First-principles data

We ran DFT-LDA on SiC (#44) and found that its atomic volume is 10 A^3/atom. Measurements on SiC (R3m) find a volume of 10.34 Å³/atom (diffraction).
When GaAlO₃ (#8) (-1.6% (001) biaxial strain) is calculated with PET-MAD-S 1.6 (machine-learned potential), the atomic volume is 10 A^3/atom.
When MgTiN₂ (#156) (P = 12 GPa) is calculated with PET-OMAD-S (machine-learned potential), the atomic volume is 11 A^3/atom.
We ran GGA-PBEsol on Li₂MnN₂ (#164) and found that its atomic volume is 8 A^3/atom.
We ran r2SCAN meta-GGA on SrCaHfZrO6 (F-43m) (at 12 GPa) and found that its atomic volume is 13 A^3/atom.
We ran GGA-PBEsol on AuCu5I6 (P3m1) and found that its atomic volume is 28 A^3/atom.
When Pb4C3Ge (P-43m) (-0.75% uniaxial strain along [110]) is calculated with GGA-PBE, the atomic volume is 22 A^3/atom.
We ran r2SCAN meta-GGA on K4PbO4 (P-1) (at 1 GPa) and found that its atomic volume is 20 A^3/atom. Measurements on K4PbO4 (P-1) at ambient pressure find a volume of 20.79 Å³/atom (diffraction).
We ran PET-OMat-S (machine-learned potential) on CoNiIn2 (P4/mmm) (+1% biaxial strain in the (100) plane) and found that its atomic volume is 16 A^3/atom.
When Al₂NP (#160) is calculated with DFT-LDA, the atomic volume is 15 A^3/atom.
We ran PBE+D3(BJ) on Cs₂CdPbBr₆ (#225) and found that its atomic volume is 38 A^3/atom.
We ran PBE+D3(BJ) on GaAl₂PAs₂ (#119) (+2% (001) biaxial strain) and found that its atomic volume is 22 A^3/atom.
We ran GFN1-xTB (tight binding) on ZrMoS₅ (#6) (P = 4 GPa) and found that its atomic volume is 22 A^3/atom.
We ran MACE-MPA-0 (machine-learned potential) on RuNiSi₂ (#4) (-2% (001) biaxial strain) and found that its atomic volume is 12 A^3/atom.
When NbP (#109) (P = 5 GPa) is calculated with optB88-vdW, the atomic volume is 16 A^3/atom.
When AgSn (#59) is calculated with r2SCAN meta-GGA (remark: doubtful: it relaxed to a cell whose proportions differ from the given one's by over 8%), the atomic volume is 22 A^3/atom.
We ran r2SCAN meta-GGA on Sn₃GeTe₃Se (#160) (-1% (0001) biaxial strain) and found that its atomic volume is 31 A^3/atom.
We ran GGA-PBEsol on HfNb₂N₃ (#71) and found that its atomic volume is 11 A^3/atom.
When CuAu-ordered In₀.₅Ga₀.₅Sb (+1% [110] uniaxial strain) is calculated with PET-OMat-S (machine-learned potential), the atomic volume is 33 A^3/atom.
We ran r2SCAN meta-GGA on B1 BaS and found that its atomic volume is 34 A^3/atom. As measured, BaS (Fm-3m) has a volume of 32.58 Å³/atom (diffraction).
We ran GGA-PBEsol on CrVO₄-III (+1.6% (010) biaxial strain) (remark: not the ground state) and found that its atomic volume is 12 A^3/atom. As measured, unstrained CrVO4 (Cmcm) has a volume of 11.38 Å³/atom (diffraction).
When Ta2Se8I (I422) (+1.6% biaxial strain in the (001) plane) is calculated with PET-OMat-S (machine-learned potential), the atomic volume is 29 A^3/atom.
We ran GGA-PBEsol on In₅BN₆ (#157) and found that its atomic volume is 13 A^3/atom.
We ran PET-OMat-S+D3(BJ) (machine-learned potential) on AgCuSe (#63) (P = 20 GPa) and found that its atomic volume is 14 A^3/atom. As measured, AgCuSe (Pmmn) at ambient pressure has a volume of 17.57 Å³/atom (diffraction).